Calculated properties

tetragonal TaAsO$_{5}$ (P4/n, #85) by r²SCAN -> orientationally averaged electronic relative permittivity ε$_{r}$,∞ 4.017, long-wavelength index of refraction (isotropic average) 2.004
monoclinic calcium magnesium selenide CaMg$_{5}$Se$_{6}$ (Cm, #8) by MACE-MPA-0 (machine-learned potential) -> Voigt–Reuss–Hill shear modulus 14.95 GPa, VRH Young's modulus 40.50 GPa, highest Gamma-point phonon wavenumber of the calculated cell 274.8 1/cm, alloy formation enthalpy from the F$\bar{4}$3m parent compounds MgSe and CaSe 11.91 meV per atom, isotropic Poisson ratio (VRH) 0.355, polycrystalline longitudinal elastic wave velocity v$_{l}$ 4.627 km/s
monoclinic Ge$_{3}$HfO$_{8}$ (P2/m, #10) by PET-OMAD-S (machine-learned potential) -> mean atomic volume 10.1 Å3/atom
monoclinic MoTeS$_{4}$ (P2/m, #10) by HSE06 (remark: doubtful: it includes the strain energy of another functional's geometry) -> ΔE$_{f}$ -0.23 eV per atom
tetragonal indium aluminum phosphide In$_{5}$AlP$_{6}$ (P$\bar{4}$m2, #115) by r²SCAN -> mean atomic volume 24.8 Å3/atom
monoclinic KBrF$_{2}$ (C2/m, #12) by PBEsol -> calculated energy gap 2.76 eV
rhombohedral francium lutetium selenide FrLuSe$_{2}$ (R$\bar{3}$m, #166), -0.8% isotropic strain within the (10$\bar{1}$0) plane by PBEsol -> mean atomic volume 30.4 Å3/atom
monoclinic Ge$_{5}$Si$_{3}$ (Cm, #8) by B3LYP+SOC -> mean atomic volume 22.6 Å3/atom
triclinic ZnScAlSe$_{3}$Te (P1, #1) by PBEsol -> lowest zone-center optical phonon frequency (negative if imaginary) 57.22 1/cm, orientationally averaged electronic relative permittivity ε$_{r}$,∞ 7.489, long-wavelength index of refraction (isotropic average) 2.737
tetragonal Sc-Zr-Ru-Au compound ScZrRuAu (P4mm, #99) by r²SCAN -> mean atomic volume 18.3 Å3/atom
monoclinic Si$_{3}$C$_{2}$ (Cm, #8), +0.8% isotropic strain within the (001) plane by MEAM (force field) (remark: doubtful: it relaxed to a cell whose proportions differ from the given one's by over 8%) -> lowest zone-center optical phonon frequency (negative if imaginary) -221.3 1/cm
ZrTiSe4 (P2/m), +1.5% biaxial strain in the (100) plane by r2SCAN+D3(BJ) (remark: without LO-TO splitting) -> highest phonon wavenumber at q = 0 (without LO–TO splitting) 279 1/cm
GaS (R-3m) by rev-vdW-DF2 (remark: without LO-TO splitting) -> highest phonon wavenumber at q = 0 (without LO–TO splitting) 351 1/cm [expt.: GaS (3R rhombohedral R-3m): highest zone-centre phonon = 362 cm⁻¹ (film, Raman)]
monoclinic SnHg₂TeSSe (No. 4) by HSE12 -> calculated minimum direct band gap 2.172 eV
orthorhombic Mg-Hf-Zn-Ga compound MgHfZnGa (Pmmm, #47), +0.75% isotropic strain within the (010) plane by LDA -> calculated energy gap 0.00 eV
cubic Cu-Co compound Cu$_{7}$Co (Fm$\bar{3}$m, #225) by MACE-MPA-0 (machine-learned potential) (remark: not the ground state) -> K$_{0}$ 134 GPa
tetragonal MgLuNO (P4/mmm, #123) by PBEsol -> K$_{0}$ 167 GPa
tetragonal cesium beryllium phosphide CsBe$_{4}$P$_{3}$ (P4/mmm, #123) by LDA -> directionally averaged hole effective mass (harmonic mean) 0.277 m₀
cubic aluminium monotelluride (Fm$\bar{3}$m, #225), +1.5% [001] uniaxial strain by PBEsol -> mean atomic volume 24.5 Å3/atom
rhombohedral lanthanum copper silicide LaCuSi$_{2}$ (R$\bar{3}$m, #166) by PBEsol -> mean atomic volume 18.4 Å3/atom
Zn3Al2O6 (R3m), on the lattice of Zn3Ga2O6 by LDA -> calculated energy gap 1.61 eV
orthorhombic iron gallium germanide Fe$_{3}$GaGe$_{2}$ (Cmmm, #65) by HISS -> calculated energy gap 0.00 eV
trigonal MgH$_{2}$CdO$_{2}$Cl$_{2}$ (P3m1, #156) by HSE06 (remark: without LO-TO splitting) -> highest phonon wavenumber at q = 0 (without LO–TO splitting) 3802 1/cm
NbAl (Cm) by PBEsol -> mean atomic volume 16.5 Å3/atom